First-principles data

| Crystal | Space group | Case | Functional | Remark | Result | lab value |
|---|---|---|---|---|---|---|
| hexagonal vanadium disilicide | P6<sub>2</sub>22, hexagonal | (10-11)-oriented surface, outer planes as cut: Si/Si2/Si/VSi at depths of 0.0/0.6/1.2/1.7 Å | r2SCAN+rVV10//rev-vdW-DF2 | not checked against measurements | E<sub>vac</sub> − E<sub>F</sub> 5.1 eV | VSi2 (P6222): work function = 3.2 eV (298 K) |
| orthorhombic hafnium disilicide | Cmcm, orthorhombic | (001)-oriented surface, C49 structure, axes c < a < b, 18.2 Å slab, relaxed in the 1×1 cell, cut between atomic planes 1.82 Å apart, with Hf and Si outermost on both sides | DFT-r2SCAN | - | E<sub>vac</sub> − E<sub>F</sub> 4.4 eV | - |
| orthorhombic titanium monosilicide | Pnma, orthorhombic | (111)-oriented surface, outer planes as cut: Ti/Si/Ti/Ti at depths of 0.0/0.1/0.4/0.7 Å, axes: 6.5 × 3.6 × 5.0 Å | rev-vdW-DF2 | not checked against measurements | E<sub>vac</sub> − E<sub>F</sub> 4.1 eV | - |
| cubic molybdenum | Im-3m, cubic | (312)-oriented surface, vicinal to (211), no surface reconstruction | LDA on rescaled PBEsol geometries | not checked against measurements | E<sub>vac</sub> − E<sub>F</sub> 4.5 eV | Mo (Im-3m): work function = 4.5 eV (polycrystal, Kelvin probe) |
| orthorhombic hafnium monosilicide | Pnma, orthorhombic | (001)-oriented surface, outer planes as cut: Si/Hf/Hf/Si at depths of 0.0/0.1/1.4/1.5 Å, axes: 6.9 × 3.8 × 5.2 Å | optB88-vdW//rev-vdW-DF2 | not checked against measurements | E<sub>vac</sub> − E<sub>F</sub> 4.3 eV | - |
| molybdenum disilicide | - | (2 1 -1) free surface, C11b structure, unreconstructed, vicinal to (110), third lowest-energy edge termination in PBEsol at midway chemical potentials, whose least coordinated atom is Mo with 5 neighbours, with 1 fewer Si atom per period than the crystal and its terraces would have | r2SCAN+rVV10 on rescaled PBEsol geometries | not checked against measurements | E<sub>vac</sub> − E<sub>F</sub> 3.7 eV | - |
| Mo5Si3 | I4/mcm | (101) surface, outer planes as cut: Si/Mo/Mo/Si at depths of 0.0/0.4/1.1/1.5 Å, axes: 9.7 × 9.7 × 4.9 Å | r2SCAN+rVV10//rev-vdW-DF2 | not checked against measurements | E<sub>vac</sub> − E<sub>F</sub> 4.4 eV | - |
| PtAl2 | Fm-3m | (311) surface, outer planes as cut: Pt/Al/Al/Pt at depths of 0.0/0.4/1.3/1.8 Å | optB88-vdW//rev-vdW-DF2 | not checked against measurements | E<sub>vac</sub> − E<sub>F</sub> 4.5 eV | - |
| orthorhombic rhodium silicide (Rh<sub>2</sub>Si) | Pnma, orthorhombic | (110)-oriented surface, outer planes as cut: Si/Si/Rh/Rh at depths of 0.0/0.2/0.4/0.8 Å, axes: 5.5 × 3.9 × 7.4 Å | r2SCAN+rVV10//rev-vdW-DF2 | not checked against measurements | E<sub>vac</sub> − E<sub>F</sub> 4.7 eV | - |
| cobalt disilicide | - | (110)-oriented surface, fluorite structure, unreconstructed, stoichiometric, vicinal to (111), terraces terminated by a complete Si-Co-Si trilayer, most stable edge termination in PBEsol at mid-range chemical potentials, lowest-coordinated atom 6-fold Co | RPBE on rescaled PBEsol geometries | not checked against measurements | E<sub>vac</sub> − E<sub>F</sub> 4.8 eV | - |
| orthorhombic nickel monosilicide | Pnma, orthorhombic | (102)-oriented surface, outer planes as cut: Si/Ni/Si/Si at depths of 0.0/0.1/0.3/0.4 Å, axes: 5.2 × 3.4 × 5.6 Å | rev-vdW-DF2 | not checked against measurements | E<sub>vac</sub> − E<sub>F</sub> 4.9 eV | NiSi (Pnma): work function = 4.84 eV (approximate value) |
| nickel disilicide | - | (110)-oriented surface, fluorite structure, unreconstructed, terrace ending in a whole Si-Ni-Si layer, vicinal to (111), second lowest-energy edge termination in PBEsol at midway chemical potentials, whose least coordinated atom is Ni with 4 neighbours, with 1 fewer Si atom per period than the crystal and its terraces would have | LDA on rescaled PBEsol geometries | not checked against measurements | E<sub>vac</sub> − E<sub>F</sub> 4.9 eV | - |
| bare Rh(111) | - | - | r2SCAN+rVV10 | - | E<sub>vac</sub> − E<sub>F</sub> 5.2 eV | - |
| orthorhombic iridium monosilicide | Pnma, orthorhombic | (111)-oriented surface, outer planes as cut: Ir/Si/Ir/Si2 at depths of 0.0/0.8/1.1/1.2 Å, axes: 5.6 × 3.3 × 6.3 Å | r2SCAN+rVV10//rev-vdW-DF2 | not checked against measurements | E<sub>vac</sub> − E<sub>F</sub> 4.9 eV | IrSi (Pnma): work function = 5.08 eV (photoemission in UHV) |
| orthorhombic platinum silicide | Pnma, orthorhombic | (101)-oriented surface, outer planes as cut: Si/Si/Si/Si at depths of 0.0/0.7/1.5/2.2 Å, axes: 5.7 × 3.6 × 6.0 Å | rev-vdW-DF2 | not checked against measurements | E<sub>vac</sub> − E<sub>F</sub> 5.0 eV | PtSi (Pnma): work function = 5.4 eV (approximate mid-value of reported values) |
| Ir(111) with Ti in a quarter of its top layer | - | - | RPBE | the added element's arrangement is assumed | E<sub>vac</sub> − E<sub>F</sub> 5.1 eV | - |
| cubic cobalt monosilicide | P2<sub>1</sub>3, cubic | (201)-oriented surface, outer planes as cut: Co/Co/Co/Si at depths of 0.0/0.4/0.6/0.8 Å | r2SCAN+rVV10//rev-vdW-DF2 | not checked against measurements | E<sub>vac</sub> − E<sub>F</sub> 4.4 eV | CoSi (P213): work function = 4.87 eV (polycrystal) |
| Cu | Fm-3m | (650) surface, unreconstructed, vicinal to (110) | DFT-PBEsol | not checked against measurements | E<sub>vac</sub> − E<sub>F</sub> 4.5 eV | Cu (Fm-3m): work function = 4.48 eV (clean surface) |
| orthorhombic zirconium disilicide | Cmcm, orthorhombic | (010)-oriented surface, outer planes as cut: Si2/Zr/Si/Si at depths of 0.0/2.1/2.9/4.5 Å, axes: 3.7 × 14.8 × 3.7 Å | rev-vdW-DF2 | not checked against measurements | E<sub>vac</sub> − E<sub>F</sub> 5.4 eV | ZrSi2 (Cmcm): work function = 3.95 eV |
| clean (100) surface of TiN | - | - | r2SCAN on r2SCAN+rVV10 geometries | - | E<sub>vac</sub> − E<sub>F</sub> 2.7 eV | - |
| hexagonal niobium disilicide | P6<sub>4</sub>22, hexagonal | (10-11)-oriented surface, outer planes as cut: NbSi/Nb/NbSi/Si at depths of 0.0/0.6/1.2/1.7 Å | optB88-vdW//rev-vdW-DF2 | not checked against measurements | E<sub>vac</sub> − E<sub>F</sub> 4.2 eV | NbSi2 (P6222): work function = 4.18 eV (298 K) |
| Ta(110) with a top layer of composition Ta0.75Mg0.25 | - | - | r2SCAN+rVV10 | the added element's arrangement is assumed | E<sub>vac</sub> − E<sub>F</sub> 4.4 eV | - |
| clean C54-TiSi<sub>2</sub>(001) | - | - | r2SCAN on r2SCAN+rVV10 geometries | the thin slab distorts; the surface is metastable, as it has a lower form | E<sub>vac</sub> − E<sub>F</sub> 3.8 eV | - |
| bare cubic TaN(100), distorted | - | - | rev-vdW-DF2 | a soft, vacancy-free slab, unlike the real crystal | E<sub>vac</sub> − E<sub>F</sub> 3.7 eV | - |
| orthorhombic dinickel silicide | Pnma, orthorhombic | (011)-oriented surface, outer planes as cut: Ni2/Si2/Si2/Ni2 at depths of 0.0/0.2/1.1/1.2 Å, axes: 5.0 × 3.7 × 7.0 Å | rev-vdW-DF2 | not checked against measurements | E<sub>vac</sub> − E<sub>F</sub> 5.1 eV | Ni2Si (Pnma): work function = 4.94 eV |
| cubic iron | Im-3m, cubic | cleavage along a (110) plane doped with Sb at Fe sites, 4.55 Sb atoms/nm² (1 per 4 primitive surface cells), charge-neutral supercell, cleaved between atomic layers 1.97 Å apart, Sb on the relaxed cleavage surface | DFT-PBEsol | - | E<sub>vac</sub> − E<sub>F</sub> (of the face with Sb) 4.4 eV | - |
| tetragonal tungsten disilicide | I4/mmm, tetragonal | (100)-oriented surface, axes: 3.2 × 3.2 × 7.9 Å | optB88-vdW//rev-vdW-DF2 | not checked against measurements | E<sub>vac</sub> − E<sub>F</sub> 5.2 eV | WSi2 (I4/mmm): work function = 4.7 eV (approximate mid-value of reported values) |
| Ru(0001) with a quarter monolayer of O | - | - | RPBE | the added element's arrangement is assumed | E<sub>vac</sub> − E<sub>F</sub> 5.1 eV | - |
| NiAl | Pm-3m | (5 5 -1) surface, unreconstructed, vicinal to (110), second lowest-energy edge termination in PBEsol at midway chemical potentials, whose least coordinated atom is Ni with 7 neighbours, with 0.5 fewer Al atoms per period than the crystal and its terraces would have | DFT-PBEsol | not checked against measurements | E<sub>vac</sub> − E<sub>F</sub> 4.8 eV | - |
| Co(0001) with a top layer of composition Co0.75In0.25 | - | - | r2SCAN+rVV10 | the added element's arrangement is assumed | E<sub>vac</sub> − E<sub>F</sub> 4.3 eV | - |
| W(110) with a top layer of composition W0.75Cu0.25 | - | - | DFT-PBEsol | the added element's arrangement is assumed | E<sub>vac</sub> − E<sub>F</sub> 4.8 eV | - |
| tetragonal diplatinum silicide | I4/mmm, tetragonal | (213)-oriented surface, outer planes as cut: Pt/Si/Pt/Pt at depths of 0.0/0.3/0.7/1.3 Å, axes: 4.0 × 4.0 × 6.0 Å | RPBE//rev-vdW-DF2 | not checked against measurements | E<sub>vac</sub> − E<sub>F</sub> 5.0 eV | Pt2Si (I4/mmm): work function = 5.6 eV (approximate mid-value of reported values) |